| formula | space group | theory | shear modulus G [GPa] | elastic modulus (E) [GPa] | Poisson's coefficient ν | theoretical density [g/cm³] | modulus of hydrostatic compression [GPa] | universal elastic anisotropy index | expt. |
|---|---|---|---|---|---|---|---|---|---|
| LaY2S3 | Immm | r2SCAN | 44.8 | 116 | 0.29 | 5.06 | 93.9 | 2.6 | - |
| Y4HfZn5 | P4/mmm | r2SCAN | 40.8 | 103 | 0.27 | 6.64 | 73.9 | 0.77 | - |
| ScMo2B2 | P4/mbm | r2SCAN | 173 | 415 | 0.20 | 7.22 | 229 | 0.03 | - |
| Ag4SiSe4 | Cm | r2SCAN | 13.3 | 36.3 | 0.36 | 6.27 | 43.8 | 0.24 | - |
| Ag3AuZn4 | I4/mmm | r2SCAN | 23.0 | 64.5 | 0.40 | 10.4 | 110 | 22 | - |
| Cs5RbI6 | C2/m | r²SCAN+rVV10 | 4.8 | 12.5 | 0.32 | 3.79 | 11.3 | 6.7 | - |
| La2Pt6AlB | I4mm | r2SCAN | 52.1 | 140 | 0.34 | 13.6 | 150 | 0.00 | - |
| Sr2PdPtN2 | Pmmm | r2SCAN | 45.4 | 118 | 0.30 | 7.43 | 91.0 | 1.9 | - |
| YbH2 | P63/mmc | r2SCAN | 41.1 | 102 | 0.24 | 9.28 | 63.2 | 0.37 | YbH2 (Pnma): bulk modulus = 40.2 GPa (powder, compression in methanol-ethanol); YbH2 (α): density = 8.09 g/cm³ (X-ray) |
| SrBiSbO6 | P-31c | r2SCAN | 43.4 | 112 | 0.30 | 6.21 | 81.1 | 0.98 | - |
| SbTe | P-3m1 | r²SCAN+rVV10 | 21.5 | 53.0 | 0.23 | 6.39 | 30.2 | 2.2 | - |
| Ir8Zn | I4/mmm | r2SCAN | 173 | 441 | 0.28 | 20.8 | 329 | 0.10 | - |
| Ni6OF11 | Amm2 | r²SCAN+U | 42.8 | 115 | 0.34 | 4.81 | 123 | 3.1 | - |
| Ba4SrB3N6 | Im-3m | r2SCAN | 28.5 | 75.8 | 0.33 | 4.88 | 74.7 | 0.02 | - |
| Hf3Fe2Ru | P4/mmm | r2SCAN | 92.4 | 235 | 0.27 | 13 | 174 | 0.42 | - |
| MnPt12In3 | P4/mmm | r2SCAN | 66.6 | 181 | 0.36 | 17.9 | 220 | 0.39 | - |